Calculated properties

| Formula | Symmetry | System | Theory | Result | lab value |
|---|---|---|---|---|---|
| orthorhombic Cs<sub>2</sub>MnP<sub>2</sub> | Ibam | - | r2SCAN | net moment 0.60 μB per atom | - |
| rhombohedral LiMgBN<sub>2</sub> | R3m | - | r2SCAN | energy of formation -1.06 eV per atom | - |
| tetragonal Mn<sub>2</sub>SeI<sub>2</sub> | I-4m2 | - | r2SCAN | largest atomic moment 4.29 μB; magnetisation 0.00 T; lead of parallel spins over the best other order -91 meV per magnetic atom | - |
| Ba7Ga2Bi6 | R3 | - | r2SCAN | calculated band gap 0.88 eV | - |
| SrIr2Be2 | I4/mmm | - | PBE | energy of formation -0.24 eV per atom | - |
| DyCu3S3 | R-3, rhombohedral | - | r2SCAN | energy of formation -1.02 eV per atom | - |
| D03 YMg3 | Fm-3m | - | PBEsol | density 2.81 g/cm³; states at Fermi level 0.50 per eV per atom | - |
| cubic AlVO<sub>4</sub> | F-43m | - | r2SCAN | volume 20.9 Å³ per atom | - |
| rhombohedral Mn<sub>2</sub>GeIrO<sub>6</sub> | R3 | - | r2SCAN+U | energy of formation -1.67 eV per atom | - |
| rhombohedral KMgI<sub>3</sub> | R-3 | - | r2SCAN+rVV10 | volume 39.2 Å³ per atom | - |
| orthorhombic AlOCl | Pmmn | orbitals: Al Cl O | r2SCAN+D4 | calculated excess of a free layer's least direct gap over its band gap 0.28 eV; depth of a free layer's highest filled level below the vacuum's 8.22 eV; step in the vacuum level across a free layer 0.00 eV; calculated excess of a free layer's band gap over the crystal's 0.19 eV; net moment of a free layer 0 μB per nm² | - |
| tetragonal BaRh<sub>2</sub>Si<sub>2</sub> | I4/mmm | - | PBE | density 6.41 g/cm³; energy above competing phases 19 meV/atom; cohesive energy 5.35 eV/atom; states at Fermi level 0.26 per eV per atom | - |
| rhombohedral CsKNaSb | R3m | - | r2SCANh | energy of formation -0.56 eV per atom | - |
| cubic OsTeSe | P2<sub>1</sub>3 | - | r2SCAN | net moment 0.00 μB per atom | - |
| orthorhombic TlCuO<sub>2</sub> | Cmcm | - | HSE06 | calculated least direct gap 1.73 eV | - |
| LaIr2BeB | Fdd2 | - | PBE | energy of formation -0.70 eV per atom | - |
| rhombohedral K<sub>3</sub>Cu<sub>3</sub>AlF<sub>12</sub> | R-3m | - | r2SCAN+rVV10 | density 2.80 g/cm³; energy above competing phases 416 meV/atom; cohesive energy 3.88 eV/atom | - |
| monoclinic Ba<sub>2</sub>SrWO<sub>6</sub> | P2<sub>1</sub> | - | r2SCAN | volume 16.3 Å³ per atom | - |
| Ra2TiReO6 | P4mm | - | r2SCAN+U | largest atomic moment 1.20 μB; magnetisation 0.00 T; lead of parallel spins over the best other order -352 meV per magnetic atom | - |
| orthorhombic VNi<sub>3</sub>B<sub>5</sub> | Cmcm | - | r2SCAN | volume 7.9 Å³ per atom | - |
| cubic GeH<sub>4</sub> | I-43m | - | r2SCAN+D4 | lattice energy 15.3 kJ/mol | - |
| TaRhPt | Pnma | - | r2SCAN | shear modulus 103 GPa; Young's modulus 275 GPa | - |
| Cs3CdBr5 | I4/mcm | - | DD-r2SCANH with spin-orbit coupling | excess of the least direct gap over the band gap by DD-r2SCANH 0.00 eV | - |
| tetragonal Na<sub>2</sub>MgF<sub>4</sub> | I4/mmm | - | r2SCAN0 | calculated band gap 9.58 eV | - |
| cubic Cs<sub>2</sub>InGaCl<sub>6</sub> | Fm-3m | - | r2SCAN+rVV10 | density 3.63 g/cm³; energy above competing phases 52 meV/atom; cohesive energy 3.27 eV/atom | - |
| hexagonal ScBeSi | P6<sub>3</sub>/mmc | - | PBE | volume 15.0 Å³ per atom | - |
| trigonal NbSi<sub>2</sub>N<sub>4</sub> | P-3m1 | - | r2SCAN+rVV10 | energy of formation -1.18 eV per atom | - |
| orthorhombic BaBi<sub>2</sub>SnS<sub>5</sub> | Cmcm | - | r2SCAN | net moment 0.00 μB per atom | - |
| Hf2Al | I4/mcm | - | r2SCAN | density 10.50 g/cm³; energy above competing phases 37 meV/atom; cohesive energy 5.75 eV/atom; states at Fermi level 0.87 per eV per atom | density 10.283 g/cm³ (X-ray) |
| tetragonal BaLa<sub>2</sub>Se<sub>4</sub> | I-42d | - | r2SCAN+rVV10 | density 6.13 g/cm³; energy above competing phases -11 meV/atom; cohesive energy 5.45 eV/atom | - |
| Cs2PtCl6 | Fm-3m | - | PBE | volume 33.0 Å³ per atom | volume 29.35 Å³/atom (diffraction) |
| tetragonal Li<sub>2</sub>HgO<sub>2</sub> | I4/mmm | - | r2SCAN | energy of formation -1.48 eV per atom | - |